NaBa4Be2Ti2B6O18Cl3 (space group P42nm) | DFT (PBEsol) | volume 14 Å^3/atom
ordered Cd₀.₅Zn₀.₅AsP (space group C222₁) | r2SCAN meta-GGA | volume 22 Å^3/atom
Cs₃InBi₂ (space group Ibam) | r²SCAN+rVV10 | volume 48 Å^3/atom
BaPb₄O₅ (space group P4/n) | HSE06 hybrid DFT | volume 23 Å^3/atom
CuSi₂P₃ (space group Cmc2₁) | HSEsol | volume 18 Å^3/atom
MgSb₂ (space group Immm) | r²SCAN+rVV10 | volume 26 Å^3/atom
GdB₃O₆ (space group Ibam) | r2SCAN meta-GGA | volume 10 Å^3/atom [experimental value: GdB3O6 (C2/c): volume = 9.81 Å³/atom (diffraction)]
CuCd₂AlTe₄ (space group I4̄2m) | r2SCAN meta-GGA | volume 31 Å^3/atom
CaBe2As2 (space group P-3m1) | r2SCAN meta-GGA | volume 18 Å^3/atom
Ga3AsS3 (space group Cm) | r²SCAN+rVV10 | volume 21 Å^3/atom
SrCuPF (space group P4/nmm) | r²SCAN+rVV10 | volume 17 Å^3/atom
HgThTeO₆ (space group P2₁2₁2₁) | DFT (PBEsol) | volume 15 Å^3/atom